At the vdW-DF-cx level, Pt<sub>8</sub>Mg (I4/mmm, no. 139) shows a density of states within about 0.2 eV of the Fermi energy of 0.987 states/eV per atom.

At the GGA-PBEsol level, AlCo<sub>5</sub>IrMo (Amm2, no. 38) (under biaxial strain of -0.5% in the (100) plane) (remark: doubtful: the average over energy may be far from the value at the Fermi level itself, and can even change the other way) shows a density of states within about 0.2 eV of the Fermi energy of 1.188 states/eV per atom.

At the AM05 level, Sb (P63/mmc) shows a density of states within about 0.2 eV of the Fermi energy of 0.661 states/eV per atom and a mean carrier speed at the Fermi energy of 11.30 10⁵ m/s.

According to TPSS, rhodplumsite (Pb<sub>2</sub>Rh<sub>3</sub>S<sub>2</sub>) has a density of states within about 0.2 eV of the Fermi energy of 0.542 states/eV per atom.

According to r2SCAN meta-GGA, L10 NiFe (P4/mmm) has a density of states within about 0.2 eV of the Fermi energy of 0.605 states/eV per atom, a mean carrier speed at the Fermi energy of 5.214 10⁵ m/s, a spin polarisation near the Fermi level of -55.54 % and a largest local spin magnetic moment μ<sub>spin</sub> of 2.951 Bohr magnetons. Measurements on NiFe (alloy, Fm-3m) find an ordered moment of 2.6 μB (for Fe, neutron diffuse scattering).

At the GGA-PBEsol level, RuCo2Ni (Cm) (+4.5% biaxial strain in the (010) plane) shows a density of states within about 0.2 eV of the Fermi energy of 1.440 states/eV per atom, a mean carrier speed at the Fermi energy of 2.475 10⁵ m/s, a spin polarisation near the Fermi level of -25.23 %, a largest local spin magnetic moment μ<sub>spin</sub> of 1.626 Bohr magnetons and a mean in-plane normal stress in the tension-positive convention of 16.77 GPa.

At the DFT-LDA level, WS<sub>2</sub> (R-3m, no. 166) shows a density of states within about 0.2 eV of the Fermi energy of 0.392 states/eV per atom and a mean carrier speed at the Fermi energy of 4.474 10⁵ m/s.

At the MS1 level, Cd<sub>4</sub>CoIrBa<sub>2</sub> (Amm2, no. 38) shows a density of states within about 0.2 eV of the Fermi energy of 0.483 states/eV per atom, a spin polarisation near the Fermi level of -0.16 % and a largest local spin magnetic moment μ<sub>spin</sub> of 1.744 Bohr magnetons.

According to MS2, Pd3In (Pm-3m) has a density of states within about 0.2 eV of the Fermi energy of 0.813 states/eV per atom and a mean carrier speed at the Fermi energy of 3.656 10⁵ m/s.

According to GGA-PBEsol, Al<sub>3</sub>Cu<sub>2</sub>NiZrSc<sub>2</sub> (Amm2, no. 38) (under biaxial strain of +0.75% in the (100) plane) has a density of states within about 0.2 eV of the Fermi energy of 0.543 states/eV per atom, a strain energy per atom of 0.126 meV/atom and a mean in-plane normal stress in the tension-positive convention of 0.522 GPa.

According to GGA-PBEsol, PmPo (Fm-3m, no. 225) has a density of states within about 0.2 eV of the Fermi energy of 0.610 states/eV per atom and a mean carrier speed at the Fermi energy of 7.724 10⁵ m/s.

According to rev-vdW-DF2, Sn<sub>2</sub>NbSe<sub>3</sub>S<sub>3</sub> (R3, no. 146) has a density of states within about 0.2 eV of the Fermi energy of 0.246 states/eV per atom.

At the r2SCAN meta-GGA level, Co8NiAg (P3m1) (+3% biaxial strain in the (11-20) plane) shows a density of states within about 0.2 eV of the Fermi energy of 0.629 states/eV per atom, a spin polarisation near the Fermi level of -59.33 % and a largest local spin magnetic moment μ<sub>spin</sub> of 1.878 Bohr magnetons.

According to HSE06 hybrid DFT, Ti2Te3 (R-3) (+1.5% biaxial strain in the (10-10) plane) has a density of states within about 0.2 eV of the Fermi energy of 0.460 states/eV per atom, a strain energy per atom of 3.867 meV/atom and a mean in-plane normal stress in the tension-positive convention of 1.652 GPa.

According to r2SCAN-L, IrAl2 (Fm-3m) (-2% uniaxial strain along [111]) has a density of states within about 0.2 eV of the Fermi energy of 0.421 states/eV per atom, a mean carrier speed at the Fermi energy of 8.411 10⁵ m/s, a strain energy per atom of 3.214 meV/atom and a σ<sub>uniaxial</sub> (tensile > 0) of -2.899 GPa.

At the r2SCAN+SOC level, SnAg<sub>2</sub> (Cmcm, no. 63) (at the lattice parameters of Ag<sub>2</sub>Al) shows a density of states within about 0.2 eV of the Fermi energy of 0.206 states/eV per atom.

According to GGA-PBEsol, Ga<sub>5</sub>NiLu (P4/mmm, no. 123) (under biaxial strain of +1.5% in the (001) plane) has a density of states within about 0.2 eV of the Fermi energy of 0.363 states/eV per atom, a strain energy per atom of 3.943 meV/atom and a mean in-plane normal stress in the tension-positive convention of 2.500 GPa.

At the DFT-LDA level, CuGe<sub>2</sub>As<sub>3</sub> (Imm2, no. 44) (remark: doubtful: the average over energy may be far from the value at the Fermi level itself, and can even change the other way) shows a density of states within about 0.2 eV of the Fermi energy of 0.123 states/eV per atom.

According to optB86b-vdW, RhLaMg<sub>2</sub> (Cmcm, no. 63) has a density of states within about 0.2 eV of the Fermi energy of 0.638 states/eV per atom.

According to GGA-PBEsol, AgMg<sub>2</sub>BaSi (I4mm, no. 107) (under biaxial strain of +3% in the (001) plane) (remark: doubtful: the average over energy may be far from the value at the Fermi level itself, and can even change the other way) has a density of states within about 0.2 eV of the Fermi energy of 0.451 states/eV per atom.

According to HSE12s, YGe3 (Cmcm) (+1% biaxial strain in the (100) plane) has a density of states within about 0.2 eV of the Fermi energy of 0.302 states/eV per atom.

According to GGA-PBEsol, OsCaF<sub>6</sub> (R-3m, no. 166) (remark: doubtful: the average over energy may be far from the value at the Fermi level itself, and can even change the other way) has a density of states within about 0.2 eV of the Fermi energy of 0.877 states/eV per atom.

At the DFT-LDA level, CoTi (Pm-3m, no. 221) (under biaxial strain of -2% in the (110) plane) shows a density of states within about 0.2 eV of the Fermi energy of 1.329 states/eV per atom, a mean carrier speed at the Fermi energy of 3.280 10⁵ m/s and a largest local spin magnetic moment μ<sub>spin</sub> of 0.000 Bohr magnetons.

According to DFT-LDA, Zr2Ti2CN3 (R3m) (-1.2% uniaxial strain along [0001]) has a density of states within about 0.2 eV of the Fermi energy of 0.352 states/eV per atom.

According to HSE06 hybrid DFT, TaPd7 (I4/mmm) has a density of states within about 0.2 eV of the Fermi energy of 0.217 states/eV per atom.

According to GGA-PBEsol, Zn<sub>3</sub>Cr<sub>4</sub>Hf (P4/mmm, no. 123) (remark: not the ground state) has a density of states within about 0.2 eV of the Fermi energy of 0.911 states/eV per atom, a spin polarisation near the Fermi level of -16.93 %, a modulus of rigidity (Hill average) of 66.20 GPa, an aggregate Young's modulus Y (VRH) of 166.4 GPa, a second-order elastic constant C<sub>11</sub> of 176.9 GPa and a second-order elastic constant C<sub>12</sub> of 95.39 GPa.

At the DFT-LDA level, Si<sub>2</sub>Te<sub>3</sub> (P-31m, no. 162) shows a density of states within about 0.2 eV of the Fermi energy of 0.371 states/eV per atom.

At the AM05 level, Pt<sub>3</sub>BaB (P4mm, no. 99) shows a density of states within about 0.2 eV of the Fermi energy of 0.457 states/eV per atom.

At the r2SCAN meta-GGA level, FeMn (Cmmm, no. 65) shows a density of states within about 0.2 eV of the Fermi energy of 0.717 states/eV per atom, a spin polarisation near the Fermi level of -51.80 % and a largest local spin magnetic moment μ<sub>spin</sub> of 3.699 Bohr magnetons.

At the HSE06 hybrid DFT level, In<sub>2</sub>KTlO<sub>2</sub> (Cm, no. 8) (at 6 GPa) shows a density of states within about 0.2 eV of the Fermi energy of 0.054 states/eV per atom.

At the optB88-vdW level, Ru<sub>3</sub>IrZr<sub>2</sub> (R-3m, no. 166) (under biaxial strain of +0.75% in the (0001) plane) (remark: doubtful: the average over energy may be far from the value at the Fermi level itself, and can even change the other way) shows a density of states within about 0.2 eV of the Fermi energy of 1.160 states/eV per atom.

At the WC level, KLaNb2O6 (I-42m) shows a density of states within about 0.2 eV of the Fermi energy of 0.287 states/eV per atom.